Calculated properties

| crystal | symmetry | system | theory | remark | result | expt. |
|---|---|---|---|---|---|---|
| hexagonal MgGeN2 | P-6m2 | - | PET-OMat-S (machine-learned potential) | - | C44 133.0 GPa | - |
| tetragonal InLiSe2 | P-4m2 | - | optB88-vdW | - | electron effective mass 0.15 mₑ | - |
| ZrSi4C5 | P3m1 | - | MACE-MPA-0 (machine-learned potential) | - | V/N 12 Å^3/atom | - |
| trigonal SiC | P3m1 | +1.5% biaxial strain in the (0001) plane | GW (G0W0 from PBEsol) | - | theoretical bandgap energy 2.6 eV | unstrained SiC (4H, P63mc): band gap 3.23 eV (300 K) |
| tetragonal GeBiSbS4 | I-4m2 | - | PBE | - | E_form -0.2 eV atom⁻¹ | - |
| ScTaBi2Cl2 | P2/m | - | PBE+D3(BJ) | - | V/N 24 Å^3/atom | - |
| hexagonal MoTiN2 | P6_3/mmc | - | PET-OMAD-S (machine-learned potential) | - | isotropic shear modulus μ (Hill approximation) 202.0 GPa; E_Hill 495.0 GPa; C11 531.4 GPa; C12 168.6 GPa; C13 150.9 GPa; C33 717.5 GPa | - |
| monoclinic IrNiCl6 | C2 | -4.5% uniaxial strain along [100] | PBE+D3(BJ) | - | V/N 21 Å^3/atom | - |
| orthorhombic Al2B2N3As | Pmm2 | at 6 GPa | HSE06@PBE | - | theoretical bandgap energy 1.1 eV | - |
| CuAu-ordered In0.5Ga0.5P | P-4m2 | - | PW91 | without LO-TO splitting | highest-frequency Γ mode without LO–TO splitting 330 1/cm | In0.5Ga0.5P (alloy, F-43m): highest zone-centre phonon 372 cm⁻¹ (infrared transmission) |
| cubic WO3 | Pm-3m | -3% uniaxial strain along [110] | PBE | without LO-TO splitting | highest-frequency Γ mode without LO–TO splitting 601 1/cm | - |
| Bi3SbSe6 | - | 2D slab | PBE | doubtful | E_vac − E_VBM 6.0 eV | - |
| rhombohedral ordered Hg0.5Zn0.5Se0.5Te0.5 | R3m | +1.2% biaxial strain in the (0001) plane | r²SCAN+D3(BJ) | doubtful: the gap is so narrow that the bands may be crossed or inverted | theoretical E_g^dir 0.020 eV | - |
| Cu3O4 | I41/amd | - | LDA | - | electronic density of states near the Fermi level (within about 0.4 eV) 0.720 states/eV per atom | - |
| orthorhombic MnBeSeS | Pmm2 | - | BLYP | not the ground state | V/N 20 Å^3/atom | - |
| orthorhombic ordered CsPbCl1.5Br1.5 | Pmmm | - | PBEsol | - | E_form -1.5 eV atom⁻¹ | - |